Computed values

| Compound | Space group | Case | Functional | Volume [Å³ per atom] | expt. |
|---|---|---|---|---|---|
| ZrTi<sub>6</sub>C<sub>2</sub>N<sub>5</sub> | Cm | -1% uniaxial strain along [010] | PET-OMat-S (machine-learned potential) | 10.2 | - |
| KO<sub>3</sub>Br | P2<sub>1</sub>/m | - | SevenNet-0 (machine-learned potential) | 20.1 | KO3Br (R3m): volume = 16.95 Å³/atom (diffraction) |
| TaTi2S2Se4 | Cm | -1% biaxial strain in the (001) plane | rVV10 | 21.5 | - |
| BaCu<sub>2</sub>O<sub>2</sub> | I4<sub>1</sub>/amd | - | MACE-MPA-0 (machine-learned potential) | 16.9 | volume = 16.48 Å³/atom (diffraction) |
| NbWSe<sub>2</sub>Te<sub>2</sub> | P3m1 | -0.5% biaxial strain in the (0001) plane | rev-vdW-DF2 | 23.5 | - |
| CoPtNi<sub>2</sub>Si<sub>4</sub> | Pm | - | DFT (r2SCAN) | 12.6 | - |
| Se | C2/m | - | DFT-LDA | 22.5 | Se (P21/c): volume = 30.28 Å³/atom (diffraction) |
| URuGa | P-62m | +2.25% uniaxial strain along [0001] | DFT (PBEsol) | 17.5 | - |
| L12 Cu<sub>3</sub>Ag | - | - | hybrid DFT (HSE06) | 13.5 | - |
| In7P3As3Sb | Imm2 | - | DFT (PBEsol) | 27.8 | - |
| LiO | Cmce | - | DFT (r2SCAN) | 8.5 | LiO (P63/mmc): volume = 8.47 Å³/atom (diffraction) |
| Ca<sub>3</sub>MgZn<sub>2</sub>N<sub>2</sub>As<sub>2</sub> | Pm | - | DFT (PBEsol) | 18.0 | - |
| NaSrSb | P6<sub>3</sub>/mmc | +0.5% uniaxial strain along [1-100] | DFT (PBEsol) | 30.9 | - |
| BaLa<sub>2</sub>MgS<sub>5</sub> | I4/mcm | -2% uniaxial strain along [110] | DFT (PBEsol) | 23.7 | - |
| Co<sub>3</sub>CuAl<sub>3</sub> | R3m | - | PET-OMat-S (machine-learned potential) | 12.7 | - |
| AgSn<sub>2</sub>Se<sub>3</sub> | Immm | -2% biaxial strain in the (001) plane | SevenNet-0 (machine-learned potential) | 24.6 | - |
| GeSnSTe | R3m | - | DFT (PBEsol) | 25.0 | - |
| LaTi<sub>2</sub>FeO<sub>6</sub> | R3 | - | DFT (PBEsol) | 11.2 | - |
| La4Au3Ag | Pmm2 | - | vdW-DF2 | 31.0 | - |
| Hf<sub>6</sub>AlGaN<sub>2</sub> | Amm2 | -0.8% uniaxial strain along [001] | DFT (PBEsol) | 16.1 | - |
| Ag<sub>4</sub>WO<sub>5</sub> | I4/m | - | DFT (r2SCAN) | 13.8 | - |
| Ag<sub>2</sub>In<sub>2</sub>Te<sub>3</sub>S | C2 | - | PET-OMAD-S (machine-learned potential) | 30.5 | - |
| 8H-SiC | - | - | hybrid DFT (HSE06) | 10.3 | volume = 10.34 Å³/atom (8-layer polytype, diffraction) |
| C2F6Hg2O6S2 | P-1 | - | DFT-LDA | 13.5 | volume = 15.53 Å³/atom (diffraction) |